| Compound | Symmetry | System | Method | Remark | Result | measured |
|---|---|---|---|---|---|---|
| Cd4SSe2Te | P4mm | - | rMS-RPBEl | - | mean density of states in a window of roughly ±0.2 eV centred on EF 0.128 states/eV per atom | - |
| LaYGaZn | F-43m | on the lattice of LaYGaAl | r2SCAN | - | mean density of states in a window of roughly ±0.2 eV centred on EF 0.759 states/eV per atom; average vF 3.352 10⁵ m/s; ħω_p (directional average) 3.485 eV; mean ρ0 × λ over crystal directions 18.50 10⁻¹⁶ Ω m² | - |
| tetragonal Rh3Ru | P4/mmm, tetragonal | - | SCAN+rVV10 | - | mean density of states in a window of roughly ±0.2 eV centred on EF 1.162 states/eV per atom; average vF 5.062 10⁵ m/s | - |
| monoclinic Sn5GeSi3C | Cm, monoclinic | - | r²SCAN+SOC | - | mean density of states in a window of roughly ±0.2 eV centred on EF 0.046 states/eV per atom | - |
| tetragonal YCaS2 | P4/mmm, tetragonal | - | r2SCAN | - | mean density of states in a window of roughly ±0.2 eV centred on EF 0.280 states/eV per atom; average vF 8.088 10⁵ m/s; VRH shear modulus G 53.38 GPa; E_Hill 131.2 GPa; second-order elastic constant C11 145.4 GPa; second-order elastic constant C12 73.93 GPa | - |
| monoclinic FeCo2 | C2/c, monoclinic | - | PBEsol | - | mean density of states in a window of roughly ±0.2 eV centred on EF 1.119 states/eV per atom; degree of spin polarisation around EF -46.51 %; maximum spin magnetic moment on a single atom 2.515 μ_B | - |
| orthorhombic ZnPd2Sc2 | Immm, orthorhombic | using the Sc2Ni2Zn cell parameters | WC | - | mean density of states in a window of roughly ±0.2 eV centred on EF 0.632 states/eV per atom | - |
| TaMoRu4Rh2 | P4/mmm | - | LDA | - | mean density of states in a window of roughly ±0.2 eV centred on EF 0.856 states/eV per atom | - |
| tetragonal Au2Ta | I4/mmm, tetragonal | - | r²SCAN+rVV10 | - | mean density of states in a window of roughly ±0.2 eV centred on EF 0.607 states/eV per atom; average vF 4.215 10⁵ m/s | - |
| rhombohedral ZnAuNiY | R3m, rhombohedral | using the YNiCuZn cell parameters | r2SCAN | - | mean density of states in a window of roughly ±0.2 eV centred on EF 0.512 states/eV per atom; average vF 5.591 10⁵ m/s | - |
| AgAl | P4/mmm | - | HSE06 | - | mean density of states in a window of roughly ±0.2 eV centred on EF 0.330 states/eV per atom; average vF 9.843 10⁵ m/s | - |
| rhombohedral Mo4Hf | R-3m, rhombohedral | - | WC | - | mean density of states in a window of roughly ±0.2 eV centred on EF 0.522 states/eV per atom | - |
| tetragonal AlW2Nb3 | P4/mmm, tetragonal | - | WC | - | mean density of states in a window of roughly ±0.2 eV centred on EF 0.595 states/eV per atom | - |
| monoclinic TiNbTaSi6 | P2, monoclinic | - | rev-vdW-DF2 | - | mean density of states in a window of roughly ±0.2 eV centred on EF 0.251 states/eV per atom | - |
| tetragonal Zn2SrSiAs | I4mm, tetragonal | - | r²SCAN+rVV10 | - | mean density of states in a window of roughly ±0.2 eV centred on EF 0.363 states/eV per atom | - |
| trigonal Zn2CuY3 | P-3m1, trigonal | - | SOGGA | - | mean density of states in a window of roughly ±0.2 eV centred on EF 1.029 states/eV per atom | - |
| ZrTiNi2Ge4 | P4mm | at 10 GPa | MS0 | - | mean density of states in a window of roughly ±0.2 eV centred on EF 0.619 states/eV per atom | - |
| Nb2W3Mo4 | P-3m1 | - | HISS | - | mean density of states in a window of roughly ±0.2 eV centred on EF 0.266 states/eV per atom | - |
| rhombohedral Ga5N2PAs2 | R3m, rhombohedral | - | PBEsol | - | mean density of states in a window of roughly ±0.2 eV centred on EF 0.060 states/eV per atom | - |
| cubic ZnCo | Pm-3m, cubic | - | r²SCAN+SOC | - | mean density of states in a window of roughly ±0.2 eV centred on EF 1.564 states/eV per atom; maximum absolute site-resolved orbital moment m_orb 0.094 μ_B | - |
| orthorhombic AlTi2HfC4 | Pmmm, orthorhombic | - | r2SCAN | - | mean density of states in a window of roughly ±0.2 eV centred on EF 0.345 states/eV per atom | - |
| Ti2GaN | R-3m | at 5 GPa | rev-vdW-DF2 | - | mean density of states in a window of roughly ±0.2 eV centred on EF 0.402 states/eV per atom; average vF 3.413 10⁵ m/s | - |
| triclinic PbHgAg2S2TeSe | P1, triclinic | - | r2SCAN | - | mean density of states in a window of roughly ±0.2 eV centred on EF 0.153 states/eV per atom | - |
| hexagonal InAg3 | P-6m2, hexagonal | - | PBEsol | - | mean density of states in a window of roughly ±0.2 eV centred on EF 0.243 states/eV per atom; VRH shear modulus G 27.15 GPa; E_Hill 74.37 GPa; second-order elastic constant C11 120.0 GPa; second-order elastic constant C12 80.51 GPa; second-order elastic constant C13 75.68 GPa | InAg3 (alloy, P63/mmc): Young's modulus = 82.3 GPa (303 K, nanoindentation) |
| orthorhombic NbTaCN | Pmn2_1, orthorhombic | - | r2SCAN | - | mean density of states in a window of roughly ±0.2 eV centred on EF 0.344 states/eV per atom | - |
| orthorhombic SiIn | Amm2, orthorhombic | - | LDA | doubtful | mean density of states in a window of roughly ±0.2 eV centred on EF 0.410 states/eV per atom | - |
| cubic InCu2Ta | Fm-3m, cubic | (110) plane strained biaxially by +3% | HSE06 | - | mean density of states in a window of roughly ±0.2 eV centred on EF 0.372 states/eV per atom; average vF 4.299 10⁵ m/s; elastic strain energy 19.24 meV atom⁻¹; mean biaxial stress (tension positive) 6.232 GPa | - |
| tetragonal PtWZr6 | I4/mmm, tetragonal | pressurized to 3 GPa | HSE06 | - | mean density of states in a window of roughly ±0.2 eV centred on EF 0.751 states/eV per atom | - |
| ScZr2MgN | P4/mmm | on the lattice of ScZr2ZnN | r²SCAN+D3(BJ)+SOC | - | mean density of states in a window of roughly ±0.2 eV centred on EF 0.406 states/eV per atom | - |
| Y2ScInO | P4/mmm | - | mBEEF | - | mean density of states in a window of roughly ±0.2 eV centred on EF 0.721 states/eV per atom | - |
| TiTa3 | P4/nmm | - | WC | - | mean density of states in a window of roughly ±0.2 eV centred on EF 1.631 states/eV per atom | - |
| Cu3Au-type CdPt3 | - | (001)-plane biaxial strain: +1.6%, cell clamped out of plane | WC | - | mean density of states in a window of roughly ±0.2 eV centred on EF 0.967 states/eV per atom; average vF 4.121 10⁵ m/s | - |